Relaxed structures from a DFT study of Si on Al's site in AlN (P63mc)

They can include metastable forms and reference structures, such as a clean host or a free molecule. Learned potentials proposed many of the starting structures, and made any amorphous part.

A periodic cell (Al31N32Si, charge -1), relaxed in r2SCAN with forces of up to 0.31 eV/Å left:
64
Lattice="7.7677 2.6908 -4.9791 -1.5535 8.0724 -4.9791 7.7677 2.6908 4.9791" pbc="T T T"
N 4.661 9.854 -8.034
N 7.763 9.855 -8.03
Al 3.084 8.97 -7.453
Al 6.22 8.936 -7.42
N 4.551 6.342 -5.631
N 7.901 6.273 -5.636
N 3.058 8.991 -5.557
N 9.325 8.968 -5.558
N 10.877 11.656 -5.558
N 6.222 8.884 -5.528
Al -0.049 7.225 -4.954
Al 3.063 7.199 -4.976
Al 9.365 7.183 -4.963
Al 4.667 9.814 -4.983
Al 7.752 9.841 -4.959
Al 10.871 9.868 -4.977
Al 12.443 12.515 -4.963
Al 4.86 4.606 -4.908
Al 6.208 6.941 -4.907
Si 7.353 4.722 -4.835
N 1.571 4.497 -3.096
N 7.797 4.468 -3.06
N 10.882 4.494 -3.05
N 3.107 7.175 -3.065
N 9.331 7.181 -3.054
N 12.445 7.175 -3.08
N 4.658 9.844 -3.096
N 7.755 9.887 -3.052
N 10.854 9.877 -3.093
N 13.99 9.852 -3.079
N 4.643 4.469 -2.997
N 6.218 7.198 -2.997
Al 3.097 3.586 -2.465
Al 6.21 3.581 -2.462
Al 9.348 3.572 -2.478
Al 1.555 6.272 -2.481
Al 4.669 6.273 -2.461
Al 7.77 6.285 -2.461
Al 3.113 8.971 -2.48
Al 6.21 8.979 -2.465
Al 9.308 8.988 -2.474
Al 12.41 8.979 -2.503
Al 10.906 6.29 -2.441
N 14.052 6.165 -0.658
N 3.128 3.592 -0.564
N 6.243 3.562 -0.573
N 9.345 3.573 -0.579
N 4.668 6.273 -0.561
N 7.804 6.266 -0.572
N 6.219 8.947 -0.564
N 9.276 9 -0.578
N 1.428 0.97 -0.512
N 10.951 6.313 -0.549
Al 3.041 1.81 0.026
Al 4.682 4.47 0.004
Al 7.796 4.468 0.002
Al 10.888 4.51 0.021
Al 6.237 7.164 0.005
Al 9.369 7.195 -0.004
N 7.765 4.486 1.881
N 10.849 4.484 1.929
Al 6.231 3.561 2.455
Al 7.798 6.276 2.455
Al 9.282 3.609 2.563
